crystal  space group  measured  theory  result
bismuthinite (Bi2S3)  -  Young's modulus = 41.5 GPa  PBE0  isotropic shear modulus 11.8 GPa; polycrystalline Young's modulus E 30.4 GPa; ν_iso 0.291; elastic stiffness constant C11 22.6 GPa; elastic stiffness constant C12 12.6 GPa; elastic stiffness constant C13 11.1 GPa
α-CsCl  Pm-3m, #221  shear modulus = 10.1 GPa (298 K, Hill average of single-crystal elastic constants, ultrasonic), Young's modulus = 25 GPa (cubic, polycrystal, 293 K), Poisson's ratio = 0.266 (CsCl type, 298 K, Hill average from single-crystal constants, ultrasonic pulse), C11 = 36.4 GPa (cubic, 298 K), C12 = 8.89 GPa (single crystal, 300 K)  LAK  isotropic shear modulus 12.0 GPa; polycrystalline Young's modulus E 30.6 GPa; ν_iso 0.278; elastic stiffness constant C11 41.8 GPa; elastic stiffness constant C12 13.5 GPa; elastic stiffness constant C13 13.5 GPa
Pb5Ge3O11  P3  shear modulus = 23.82 GPa (trigonal, single crystal, 298 K, Hill average of single-crystal constants, adiabatic, ultrasonic pulse), Poisson's ratio = 0.249 (trigonal, single crystal, 298 K, Hill average of single-crystal constants, adiabatic, ultrasonic pulse), C11 = 67.8 GPa (298 K, ultrasonic pulse superposition), C12 = 25.7 GPa (298 K, ultrasonic), C13 = 18.9 GPa (298 K, ultrasonic)  LAK  isotropic shear modulus 22.2 GPa; polycrystalline Young's modulus E 55.9 GPa; ν_iso 0.260; elastic stiffness constant C11 69.0 GPa; elastic stiffness constant C12 28.5 GPa; elastic stiffness constant C13 17.3 GPa
Na3Li(SO4)2·6H2O  R3c  -  HSEsol  isotropic shear modulus 16.6 GPa; polycrystalline Young's modulus E 42.7 GPa; ν_iso 0.287; elastic stiffness constant C11 58.3 GPa; elastic stiffness constant C12 23.2 GPa; elastic stiffness constant C13 20.1 GPa
Ni3P  I-4  -  DFT (LDA)  isotropic shear modulus 67.5 GPa; polycrystalline Young's modulus E 186 GPa; ν_iso 0.376; elastic stiffness constant C11 318 GPa; elastic stiffness constant C12 220 GPa; elastic stiffness constant C13 207 GPa
cubic HgTe  F-43m, #216  shear modulus = 14.7 GPa, Young's modulus = 39.4 GPa (290 K, Hill average from single-crystal stiffnesses), Poisson's ratio = 0.35 (290 K, Hill average from single-crystal stiffnesses), C11 = 54.8 GPa (zincblende, 290 K), C12 = 36.6 GPa (cubic)  SCAN  isotropic shear modulus 14.5 GPa; polycrystalline Young's modulus E 38.9 GPa; ν_iso 0.344; elastic stiffness constant C11 52.1 GPa; elastic stiffness constant C12 36.2 GPa; elastic stiffness constant C13 36.2 GPa
hexagonal La2O3  P-3m1, #164  -  r²SCAN+D4  isotropic shear modulus 44.1 GPa; polycrystalline Young's modulus E 118 GPa; ν_iso 0.341; elastic stiffness constant C11 216 GPa; elastic stiffness constant C12 130 GPa; elastic stiffness constant C13 86.8 GPa
orthorhombic SmAlO3  -  shear modulus = 123 GPa (perovskite, isotropic aggregate)  DFT-r2SCAN  isotropic shear modulus 126 GPa; polycrystalline Young's modulus E 312 GPa; ν_iso 0.241; elastic stiffness constant C11 322 GPa; elastic stiffness constant C12 108 GPa; elastic stiffness constant C13 114 GPa
goslarite (ZnSO4·7H2O)  -  -  r²SCAN+D4  isotropic shear modulus 11.4 GPa; polycrystalline Young's modulus E 30.2 GPa; ν_iso 0.326; elastic stiffness constant C11 40.9 GPa; elastic stiffness constant C12 24.3 GPa; elastic stiffness constant C13 23.7 GPa
colquiriite LiCaAlF6  -  Young's modulus = 96 GPa  DFT-PBE  isotropic shear modulus 35.3 GPa; polycrystalline Young's modulus E 89.8 GPa; ν_iso 0.272; elastic stiffness constant C11 111 GPa; elastic stiffness constant C12 39.9 GPa; elastic stiffness constant C13 46.7 GPa
cubic MgO  Fm-3m, #225  shear modulus = 130.8 GPa (periclase, single crystal, 298 K, Hill average from single-crystal moduli), Young's modulus = 310 GPa (NaCl type, polycrystal), Poisson's ratio = 0.18 (cubic), C11 = 289 GPa (rock-salt), C12 = 95.36 GPa (single crystal, 298 K)  revPBE  isotropic shear modulus 111 GPa; polycrystalline Young's modulus E 264 GPa; ν_iso 0.188; elastic stiffness constant C11 248 GPa; elastic stiffness constant C12 87.0 GPa; elastic stiffness constant C13 87.0 GPa
hcp Sc  P63/mmc  shear modulus = 29.1 GPa (CRC handbook value), Young's modulus = 75.2 GPa (298 K), Poisson's ratio = 0.279 (polycrystal, 295 K), C11 = 95 GPa, C12 = 45.7 GPa (α, hexagonal close-packed, single crystal, 293 K, adiabatic), C13 = 29.4 GPa (single crystal)  rVV10  isotropic shear modulus 32.8 GPa; polycrystalline Young's modulus E 82.6 GPa; ν_iso 0.258; elastic stiffness constant C11 104 GPa; elastic stiffness constant C12 39.9 GPa; elastic stiffness constant C13 30.0 GPa
Ti2AlN MAX phase  -  shear modulus = 120 GPa (211 MAX phase), Young's modulus = 277 GPa (ultrasonic pulse echo), Poisson's ratio = 0.18 (MAX phase, hexagonal)  vdW-DF2  isotropic shear modulus 106 GPa; polycrystalline Young's modulus E 254 GPa; ν_iso 0.198; elastic stiffness constant C11 275 GPa; elastic stiffness constant C12 59.8 GPa; elastic stiffness constant C13 82.7 GPa
CsTi3Bi5  P6/mmm  -  r²SCAN+D3  isotropic shear modulus 17.7 GPa; polycrystalline Young's modulus E 44.8 GPa; ν_iso 0.264; elastic stiffness constant C11 90.1 GPa; elastic stiffness constant C12 38.8 GPa; elastic stiffness constant C13 15.1 GPa
Nb  Im-3m  shear modulus = 36.94 GPa (298 K, quasi-isotropic), Young's modulus = 105 GPa (bcc), Poisson's ratio = 0.397 (bcc), C11 = 246.5 GPa (bcc), C12 = 134 GPa (single crystal, 300 K)  optB86b-vdW  isotropic shear modulus 25.2 GPa; polycrystalline Young's modulus E 72.2 GPa; ν_iso 0.433; elastic stiffness constant C11 254 GPa; elastic stiffness constant C12 142 GPa; elastic stiffness constant C13 142 GPa
chalcopyrite CuGaS2  I-42d  -  BLYP  isotropic shear modulus 34.7 GPa; polycrystalline Young's modulus E 87.8 GPa; ν_iso 0.265; elastic stiffness constant C11 91.2 GPa; elastic stiffness constant C12 46.9 GPa; elastic stiffness constant C13 47.7 GPa
rock-salt SrSe  Fm-3m  -  r²SCAN+rVV10  isotropic shear modulus 30.9 GPa; polycrystalline Young's modulus E 76.0 GPa; ν_iso 0.229; elastic stiffness constant C11 111 GPa; elastic stiffness constant C12 14.8 GPa; elastic stiffness constant C13 14.8 GPa
infinite-layer LaNiO2  -  -  DFT-r2SCAN  isotropic shear modulus 72.9 GPa; ν_iso 0.301; elastic stiffness constant C11 323 GPa; elastic stiffness constant C12 141 GPa; elastic stiffness constant C13 68.0 GPa; elastic stiffness constant C44 46.3 GPa
δ-AlO(OH)  Pmn2_1, #31  shear modulus = 145.2 GPa (single crystal, Brillouin scattering)  DFT-HSE06  isotropic shear modulus 143 GPa; polycrystalline Young's modulus E 334 GPa; ν_iso 0.169; elastic stiffness constant C11 436 GPa; elastic stiffness constant C12 74.1 GPa; elastic stiffness constant C13 107 GPa
Al  Fm-3m  shear modulus = 25.5 GPa (polycrystal, 293 K), Young's modulus = 70 GPa (fcc), Poisson's ratio = 0.34 (bulk), C11 = 108 GPa (fcc, single crystal, 298 K), C12 = 60.41 GPa (single crystal, 298 K)  DFT (LDA)  isotropic shear modulus 33.5 GPa; polycrystalline Young's modulus E 88.8 GPa; ν_iso 0.327; elastic stiffness constant C11 124 GPa; elastic stiffness constant C12 65.9 GPa; elastic stiffness constant C13 65.9 GPa
rhombohedral Ca2N  R-3m, #166  -  RPBE  isotropic shear modulus 14.2 GPa; polycrystalline Young's modulus E 37.2 GPa; ν_iso 0.308; elastic stiffness constant C11 94.7 GPa; elastic stiffness constant C12 26.5 GPa; elastic stiffness constant C13 4.5 GPa
ErPdSb  F-43m  Young's modulus = 123 GPa (half-Heusler, polycrystal, spark plasma sintered, PEM)  DFT-PBE  isotropic shear modulus 44.7 GPa; polycrystalline Young's modulus E 115 GPa; ν_iso 0.289; elastic stiffness constant C11 143 GPa; elastic stiffness constant C12 65.0 GPa; elastic stiffness constant C13 65.0 GPa
rock-salt TiC  Fm-3m  shear modulus = 193.1 GPa, Young's modulus = 450 GPa (fibre), Poisson's ratio = 0.19, C11 = 500 GPa (cubic, single crystal, 298 K), C12 = 113 GPa (NaCl structure)  DFT-PBE  isotropic shear modulus 180 GPa; polycrystalline Young's modulus E 435 GPa; ν_iso 0.212; elastic stiffness constant C11 512 GPa; elastic stiffness constant C12 121 GPa; elastic stiffness constant C13 121 GPa
hexagonal BaTiSi3O9  P-6c2, #188  -  revPBE  isotropic shear modulus 54.5 GPa; polycrystalline Young's modulus E 139 GPa; ν_iso 0.271; elastic stiffness constant C11 168 GPa; elastic stiffness constant C12 55.9 GPa; elastic stiffness constant C13 67.4 GPa